HSE06 gives a (110)-oriented Sc5Ru4Rh surface (P4/mmm) (9.0 Å slab) a near-Fermi-level density of states (DOS, window half-width ≈ 0.2 eV) of 0.539 states/eV per atom.
r²SCAN predicts that a (110)-oriented TiRh8 surface (I4/mmm) (5.7 Å slab) has a surface energy γ of 2.40 J m⁻².
GGA-PBEsol gives a (100)-oriented ordered Ge0.5Si0.5C surface (Ama2) (10.6 Å slab) (remark: doubtful: the cells may differ in a second way, such as a distortion that only some of them made, so their differences needn't come from the stated change) a surface energy γ of 0.11 J m⁻².
HSE06 gives a (11-20)-oriented Ba2PdSe surface (R-3m) (6.8 Å slab) a surface energy γ of 0.62 J m⁻².
DD-r²SCANH predicts that Ag at the Cu position (site 2 of 2) in Cu2SnCl6 (R3) (1 out of 8) (remark: doubtful) has a calculated maximum gap around the Fermi energy of 2.878 eV.
WC predicts that a (110)-oriented AuCu2 surface (I4/mmm) (8.6 Å slab) has a vacuum work function of 5.10 eV.
r²SCAN+rVV10 predicts that MnS2 (P6_3mc) has a mean atomic volume of 18.3 Å³/atom. When MnS2 (Pa-3) is measured, the volume is 18.76 Å³/atom (diffraction).
r²SCAN gives Ca2ScTaO6 (Fm-3m) a formation energy from the elements of -3.39 eV atom⁻¹.